GGA-PBEsol predicts that the point defect Hg_{Ga} (site 3 of 3) in Sr₂Ir₃AgGa₄ [C222, No. 21] (1 out of 12) has a lattice constant a of 6.075 Å, a lattice constant b of 6.069 Å, a lattice constant c of 10.54 Å, a mean distance from the doped site to its 5 nearest neighbours of 2.732 Å and a change in volume per atom of 1.430 %.
r²SCAN gives InGa₂P₂As [P3m1, No. 156] a lattice constant a of 4.011 Å and a lattice constant c of 19.70 Å.
r²SCAN gives PtAu [P6₃/mmc, No. 194] a lattice constant a of 2.810 Å, a lattice constant c of 9.559 Å, a density of 19.92 g/cm³, a mean distance to the nearest neighbour of 2.810 Å and a shortest distance between two atoms of 2.810 Å.
r²SCAN predicts that the point defect Ti_{Hf} (next to 4 C and 1 N) in Hf₈C₄N₃ [C2/m, No. 12] (1 out of 16) has a lattice constant a of 9.145 Å, a lattice constant b of 9.131 Å, a lattice constant c of 6.464 Å, a mean distance from the doped site to its 5 nearest neighbours of 2.234 Å and a change in volume per atom of -1.046 %.
r²SCAN predicts that LaScAl4 [Pmma] has a lattice constant a of 5.484 Å, a lattice constant b of 5.598 Å and a lattice constant c of 7.884 Å.
r²SCAN gives Cu₄In [Imma, No. 74] a lattice constant a of 4.082 Å, a lattice constant b of 5.272 Å, a lattice constant c of 12.49 Å, a density of 9.120 g/cm³, a mean distance to the nearest neighbour of 2.511 Å and a shortest distance between two atoms of 2.435 Å.
HSE gives trirutile-type NiTa₂O₆ a lattice constant a of 4.730 Å and a lattice constant c of 9.100 Å. In the lab, it shows a = 4.7, c = 9.1 Å (trirutile).
r²SCAN predicts that Au₄In₇Bi [P4̄3m, No. 215] has a lattice constant a of 6.647 Å.
r²SCAN predicts that the point defect Cr_{Fe} in FeSi₂ [P4/mmm, No. 123] (1 out of 8) has a lattice constant a of 2.700 Å, a lattice constant c of 5.104 Å, a mean distance from the doped site to its 8 nearest neighbours of 2.351 Å and a change in volume per atom of 1.423 %.
HSE predicts that In substituting for Ag in Ag2O3 [Fdd2] (8.33% In) has a lattice constant a of 10.49 Å, a lattice constant b of 12.79 Å, a lattice constant c of 3.797 Å, a mean distance from the doped site to its 4 nearest neighbours of 2.143 Å and a change in volume per atom of 0.231 %.
r2SCAN+D3(BJ) gives the point defect Mg_{W} in 2H-WSe₂ [P6₃/mmc, No. 194] (1 out of 8) a lattice constant a of 3.346 Å, a lattice constant c of 12.96 Å, a mean distance from the doped site to its 6 nearest neighbours of 2.605 Å and a change in volume per atom of 1.977 %.
HSE gives the point defect N_{P} in KGaPH [P3m1, No. 156] (1 out of 9) a lattice constant a of 3.859 Å, a lattice constant c of 6.070 Å, a mean distance from the doped site to its 3 nearest neighbours of 1.979 Å and a change in volume per atom of -3.077 %.
r²SCAN predicts that Fe₇InN₂ [Fm3̄m, No. 225] has a lattice constant a of 7.690 Å.
r²SCAN gives the point defect Pd_{Cr} (12-fold site) in A15 Cr (1 out of 32) a lattice constant a of 4.523 Å, a mean distance from the doped site to its 12 nearest neighbours of 2.581 Å and a change in volume per atom of 0.953 %.
r²SCAN gives Cd₃AsCl₂Br [Pm, No. 6] a lattice constant a of 7.045 Å, a lattice constant b of 4.490 Å and a lattice constant c of 7.426 Å.
r²SCAN predicts that Ti₂Rh₅Si [Pbam, No. 55] has a lattice constant a of 5.352 Å, a lattice constant b of 10.45 Å and a lattice constant c of 3.916 Å.
r²SCAN predicts that Ti₄Ir₃ [R3̄, No. 148] has a lattice constant a of 11.60 Å, a lattice constant c of 5.365 Å, a density of 12.24 g/cm³, a mean distance to the nearest neighbour of 2.673 Å and a mean distance from Ir to its 8 nearest neighbours of 2.686 Å.
HSE predicts that S substituting for O (site 1 of 3) in ScMnO3 [P21/c] (1 in 24) (remark: not the ground state) has a lattice constant a of 5.083 Å, a lattice constant b of 5.413 Å, a lattice constant c of 9.074 Å, a mean distance from the doped site to its 3 nearest neighbours of 2.283 Å and a change in volume per atom of 2.641 %.
r²SCAN predicts that the point defect Ag_{Pd} (next to 1 Bi, 7 Pd and 3 Se) in Pd₄BiSe [C2/m, No. 12] (1 out of 16) has a lattice constant a of 7.393 Å, a lattice constant b of 16.16 Å, a lattice constant c of 4.669 Å, a mean distance from the doped site to its 11 nearest neighbours of 2.906 Å and a change in volume per atom of 1.168 %.
GGA-PBEsol predicts that Ca₆VO₈ [Fm3̄m, No. 225] has a lattice constant a of 9.333 Å.
r²SCAN predicts that TiAl₂ [Pmmn, No. 59] has a lattice constant a of 3.084 Å, a lattice constant b of 3.767 Å, a lattice constant c of 8.454 Å, a density of 3.444 g/cm³, a mean distance to the nearest neighbour of 2.799 Å and a shortest distance between two atoms of 2.797 Å. Experiment gives TiAl2 (I41/amd) a density of 3.512 g/cm³ (X-ray density).
r²SCAN predicts that Cu₃Sn [P6₃/mmc, No. 194] has a lattice constant a of 5.506 Å and a lattice constant c of 4.277 Å.
r²SCAN predicts that La₆Co₂N [C2/m, No. 12] has a lattice constant a of 15.54 Å, a lattice constant b of 3.982 Å, a lattice constant c of 9.027 Å, a density of 5.985 g/cm³, a mean distance to the nearest neighbour of 2.449 Å and a β of the conventional cell of 106.4 °.
r²SCAN predicts that Ti substituting for Ni (site 1 of 2) in La4Ni3O8 [I4/mmm] (1 in 6) has a lattice constant a of 3.990 Å, a lattice constant c of 26.25 Å, a mean distance from the doped site to its 4 nearest neighbours of 1.942 Å and a change in volume per atom of 2.794 %.
r²SCAN predicts that SrCa₂Ir [Cmcm, No. 63] has a lattice constant a of 4.263 Å, a lattice constant b of 12.54 Å and a lattice constant c of 9.324 Å.
HSE predicts that K2Pd3Te4 [Fmmm] has a lattice constant a of 6.705 Å, a lattice constant b of 11.89 Å, a lattice constant c of 14.03 Å, a density of 5.391 g/cm³, a mean distance to the nearest neighbour of 2.888 Å and a shortest distance between two atoms of 2.617 Å.
r²SCAN predicts that La₁₃Zn₂ [P1̄, No. 2] has a lattice constant a of 6.660 Å, a lattice constant b of 8.825 Å and a lattice constant c of 9.652 Å.
r²SCAN gives ordered Cd₀.₁₂₅Zn₀.₈₇₅Se₀.₂₅Te₀.₇₅ [Pmm2, No. 25] a lattice constant a of 4.284 Å, a lattice constant b of 8.583 Å and a lattice constant c of 12.10 Å.
r²SCAN predicts that ThCuPO [P4/nmm, No. 129] has a lattice constant a of 3.893 Å, a lattice constant c of 8.303 Å, a density of 9.042 g/cm³, a mean distance to the nearest neighbour of 2.391 Å and a shortest distance between two atoms of 2.388 Å. In the lab, it shows a = 3.894 Å.
r2SCAN+rVV10 predicts that the point defect Cr_{Pt} (site 2 of 2) in HfSnPt₂Se₈ [P2/m, No. 10] (1 out of 4) has a lattice constant a of 6.409 Å, a lattice constant b of 3.769 Å, a lattice constant c of 11.59 Å, a mean distance from the doped site to its 6 nearest neighbours of 2.564 Å and a change in volume per atom of -1.614 %.
r²SCAN predicts that the point defect Na_{Ti} (next to 10 Pd and 4 Ti) in Ti₃Pd₅ [P4/mmm, No. 123] (1 out of 12) has a lattice constant a of 3.283 Å, a lattice constant c of 11.49 Å, a mean distance from the doped site to its 14 nearest neighbours of 2.963 Å and a change in volume per atom of 0.838 %.
r²SCAN predicts that Mg5La4Y [P4/mmm] has a lattice constant a of 3.940 Å, a lattice constant c of 19.81 Å, a density of 4.136 g/cm³, a mean distance to the nearest neighbour of 3.399 Å and a shortest distance between two atoms of 3.316 Å.